Computed values

Crystal  Space group  Case  Functional  Bulk elastic modulus [GPa]  measured
orthorhombic Cs1 O3 V1  Pbcm  -  r2SCAN+rVV10  31  bulk modulus = 62.9 GPa (single crystal, isothermal, linear P-V fit, single-crystal XRD)
cubic B1 Be4 Co1  F$\bar{4}$3m  -  r2SCAN meta-GGA  166  -
LaCoO3  R-3c  no spin  r2SCAN+U  204  LaCoO3 (R-3c): bulk modulus = 135 GPa (powder, 290 K, neutron diffraction to 6 GPa)
monoclinic N6 P2 Si1 Ti1  C2/c  -  r2SCAN meta-GGA  241  -
tetragonal Eu3 O5 Si1  I4/mcm  -  r2SCAN meta-GGA  100  -
CoNiGa2Ge  P3m1  -  r2SCAN meta-GGA  151  -
tetragonal K1 Mn2 P2  I4/mmm  -  r2SCAN+rVV10  34  -
rhombohedral Cr2 Ni1 O6 Tc1  R3  -  r2SCAN+U  221  -
tetragonal Ag1 Mg1 Sc1  P4/nmm  -  r2SCAN meta-GGA  61  -
LaNi2P2  I4/mmm  -  r2SCAN meta-GGA  101  -
cubic Gd1 Mg3  Pm$\bar{3}$m  -  GGA-PBE  38  -
trigonal Pd1 S2 Zr1  P3m1  -  r2SCAN meta-GGA  102  -